DFT results

We ran rVV10 on hexagonal tungsten(IV) sulfide and found that its calculated smallest direct gap is 1.694 eV. As measured, it has a smallest direct gap of 1.97 eV (roughly, as the A exciton's energy, at an unstated temperature, by spectroscopic ellipsometry, on exfoliated multilayer flakes). When zirconium orthogermanate in I4_1/a is calculated with HSE06@PBE, the calculated smallest direct gap is 5.913 eV.